chalcopyrite magnesium silicon phosphide by Boltzmann equation in r2SCAN -> Wigner coherence term as a fraction of the total lattice thermal conductivity at room temperature (r2SCAN, Boltzmann transport) 1.00 %, lattice thermal conductivity anisotropy ratio κ_max/κ_min at room temperature (BTE, r2SCAN) 1.02, smallest eigenvalue of the κL tensor at room temperature (r2SCAN-BTE) 26.11 W m-1 K-1, average frequency-normalised phonon linewidth at room temperature (Boltzmann transport, r2SCAN) 0.60 %, κl,avg (300 K, phonon BTE, r2SCAN) 26.50 W m-1 K-1
Mg4TeSe2S in P-4m2, no. 115 by Boltzmann equation in r2SCAN -> Wigner coherence term as a fraction of the total lattice thermal conductivity at room temperature (r2SCAN, Boltzmann transport) 0.66 %, lattice thermal conductivity anisotropy ratio κ_max/κ_min at room temperature (BTE, r2SCAN) 1.80, smallest eigenvalue of the κL tensor at room temperature (r2SCAN-BTE) 6.86 W m-1 K-1, mean relative phonon linewidth at room temperature (r2SCAN) 0.8 %, κl,avg (300 K, phonon BTE, r2SCAN) 10.52 W m-1 K-1
Ag2CdSnTe4 in I-42m by Boltzmann equation in r2SCAN+rVV10 -> Wigner coherence term as a fraction of the total lattice thermal conductivity at room temperature (r2SCAN, Boltzmann transport) 10.00 %, lattice thermal conductivity anisotropy ratio κ_max/κ_min at room temperature (BTE, r2SCAN) 1.20, smallest eigenvalue of the κL tensor at room temperature (r2SCAN-BTE) 0.83 W m-1 K-1, average frequency-normalised phonon linewidth at room temperature (Boltzmann transport, r2SCAN) 5.10 %, κl,avg (300 K, phonon BTE, r2SCAN) 0.94 W m-1 K-1
Cu2BeSiTe4 in I-42m, no. 121 by Boltzmann equation in r2SCAN+rVV10 -> Wigner coherence term as a fraction of the total lattice thermal conductivity at room temperature (r2SCAN, Boltzmann transport) 0.53 %, lattice thermal conductivity anisotropy ratio κ_max/κ_min at room temperature (BTE, r2SCAN) 1.29, smallest eigenvalue of the κL tensor at room temperature (r2SCAN-BTE) 12.27 W m-1 K-1, average frequency-normalised phonon linewidth at room temperature (Boltzmann transport, r2SCAN) 0.86 %, κl,avg (300 K, phonon BTE, r2SCAN) 14.64 W m-1 K-1
MgCd2O3 in Cmc21, no. 36 by Boltzmann equation in r2SCAN -> Wigner coherence term as a fraction of the total lattice thermal conductivity at room temperature (r2SCAN, Boltzmann transport) 1.76 %, lattice thermal conductivity anisotropy ratio κ_max/κ_min at room temperature (BTE, r2SCAN) 1.66, smallest eigenvalue of the κL tensor at room temperature (r2SCAN-BTE) 6.68 W m-1 K-1, average frequency-normalised phonon linewidth at room temperature (Boltzmann transport, r2SCAN) 1.30 %, average κL (r2SCAN, 300 K) 8.68 W m-1 K-1
alpha-Mg2V2O7 in P21/c by Boltzmann equation in r2SCAN -> Wigner coherence term as a fraction of the total lattice thermal conductivity at room temperature (r2SCAN, Boltzmann transport) 8.93 %, lattice thermal conductivity anisotropy ratio κ_max/κ_min at room temperature (BTE, r2SCAN) 1.21, smallest eigenvalue of the κL tensor at room temperature (r2SCAN-BTE) 6.12 W m-1 K-1, mean relative phonon linewidth at room temperature (r2SCAN) 1.4 %, κl,avg (300 K, phonon BTE, r2SCAN) 6.94 W m-1 K-1
SrMgCl4 in I41/a by Boltzmann equation in r2SCAN -> Wigner coherence term as a fraction of the total lattice thermal conductivity at room temperature (r2SCAN, Boltzmann transport) 22.00 %, lattice thermal conductivity anisotropy ratio κ_max/κ_min at room temperature (BTE, r2SCAN) 1.11, smallest eigenvalue of the κL tensor at room temperature (r2SCAN-BTE) 1.13 W m-1 K-1, average frequency-normalised phonon linewidth at room temperature (Boltzmann transport, r2SCAN) 4.20 %, average κL (r2SCAN, 300 K) 1.2 W m-1 K-1
Ag2ZnGeSeS3 in Cm, no. 8 by Boltzmann equation in r2SCAN -> Wigner coherence term as a fraction of the total lattice thermal conductivity at room temperature (r2SCAN, Boltzmann transport) 17.44 %, lattice thermal conductivity anisotropy ratio κ_max/κ_min at room temperature (BTE, r2SCAN) 1.51, smallest eigenvalue of the κL tensor at room temperature (r2SCAN-BTE) 0.72 W m-1 K-1, mean relative phonon linewidth at room temperature (r2SCAN) 6.6 %, κl,avg (300 K, phonon BTE, r2SCAN) 0.95 W m-1 K-1
CaZnTeS in P3m1, no. 156 by Boltzmann equation in r2SCAN -> Wigner coherence term as a fraction of the total lattice thermal conductivity at room temperature (r2SCAN, Boltzmann transport) 4.39 %, lattice thermal conductivity anisotropy ratio κ_max/κ_min at room temperature (BTE, r2SCAN) 3.52, smallest eigenvalue of the κL tensor at room temperature (r2SCAN-BTE) 0.90 W m-1 K-1, average frequency-normalised phonon linewidth at room temperature (Boltzmann transport, r2SCAN) 4.76 %, average κL (r2SCAN, 300 K) 2.41 W m-1 K-1
chalcopyrite copper gallium telluride by Boltzmann equation in r2SCAN -> Wigner coherence term as a fraction of the total lattice thermal conductivity at room temperature (r2SCAN, Boltzmann transport) 1.30 %, lattice thermal conductivity anisotropy ratio κ_max/κ_min at room temperature (BTE, r2SCAN) 1.00, smallest eigenvalue of the κL tensor at room temperature (r2SCAN-BTE) 11.82 W m-1 K-1, average frequency-normalised phonon linewidth at room temperature (Boltzmann transport, r2SCAN) 1.00 %, κl,avg (300 K, phonon BTE, r2SCAN) 11.83 W m-1 K-1 [experimental value: thermal conductivity 7.4 W/(m K) (300 K)]
magnesium orthogermanate (Mg2GeO4) in Pnma, no. 62 by Boltzmann equation in r2SCAN -> Wigner coherence term as a fraction of the total lattice thermal conductivity at room temperature (r2SCAN, Boltzmann transport) 5.24 %, lattice thermal conductivity anisotropy ratio κ_max/κ_min at room temperature (BTE, r2SCAN) 1.90, smallest eigenvalue of the κL tensor at room temperature (r2SCAN-BTE) 5.31 W m-1 K-1, average frequency-normalised phonon linewidth at room temperature (Boltzmann transport, r2SCAN) 1.55 %, average κL (r2SCAN, 300 K) 8.14 W m-1 K-1
Ba2ZnSb2 in Ibam by Boltzmann equation in r2SCAN -> Wigner coherence term as a fraction of the total lattice thermal conductivity at room temperature (r2SCAN, Boltzmann transport) 6.75 %, lattice thermal conductivity anisotropy ratio κ_max/κ_min at room temperature (BTE, r2SCAN) 1.41, smallest eigenvalue of the κL tensor at room temperature (r2SCAN-BTE) 1.20 W m-1 K-1, average frequency-normalised phonon linewidth at room temperature (Boltzmann transport, r2SCAN) 1.88 %, average κL (r2SCAN, 300 K) 1.4 W m-1 K-1
RbGe3As3 in Pnma, no. 62 by Boltzmann equation in r2SCAN+rVV10 -> Wigner coherence term as a fraction of the total lattice thermal conductivity at room temperature (r2SCAN, Boltzmann transport) 3.58 %, lattice thermal conductivity anisotropy ratio κ_max/κ_min at room temperature (BTE, r2SCAN) 13.17, smallest eigenvalue of the κL tensor at room temperature (r2SCAN-BTE) 0.43 W m-1 K-1, average frequency-normalised phonon linewidth at room temperature (Boltzmann transport, r2SCAN) 0.95 %, average lattice thermal conductivity at room temperature (r2SCAN+rVV10) 2.4 W m-1 K-1
Sr5P8 in C2/m, no. 12 by Boltzmann equation in r2SCAN -> Wigner coherence term as a fraction of the total lattice thermal conductivity at room temperature (r2SCAN, Boltzmann transport) 5.04 %, lattice thermal conductivity anisotropy ratio κ_max/κ_min at room temperature (BTE, r2SCAN) 1.19, smallest eigenvalue of the κL tensor at room temperature (r2SCAN-BTE) 2.42 W m-1 K-1, average frequency-normalised phonon linewidth at room temperature (Boltzmann transport, r2SCAN) 2.02 %, κl,avg (300 K, phonon BTE, r2SCAN) 2.61 W m-1 K-1
K3Ta3O6(BO3)2 in P-62m, no. 189 by Boltzmann equation in r2SCAN -> Wigner coherence term as a fraction of the total lattice thermal conductivity at room temperature (r2SCAN, Boltzmann transport) 28.00 %, lattice thermal conductivity anisotropy ratio κ_max/κ_min at room temperature (BTE, r2SCAN) 3.18, smallest eigenvalue of the κL tensor at room temperature (r2SCAN-BTE) 1.32 W m-1 K-1, average frequency-normalised phonon linewidth at room temperature (Boltzmann transport, r2SCAN) 5.60 %, average κL (r2SCAN, 300 K) 2.28 W m-1 K-1
Ca3MoO6 in R-3, no. 148 by Boltzmann equation in r2SCAN -> Wigner coherence term as a fraction of the total lattice thermal conductivity at room temperature (r2SCAN, Boltzmann transport) 7.53 %, lattice thermal conductivity anisotropy ratio κ_max/κ_min at room temperature (BTE, r2SCAN) 1.13, smallest eigenvalue of the κL tensor at room temperature (r2SCAN-BTE) 6.00 W m-1 K-1, mean relative phonon linewidth at room temperature (r2SCAN) 2.0 %, average κL (r2SCAN, 300 K) 6.5 W m-1 K-1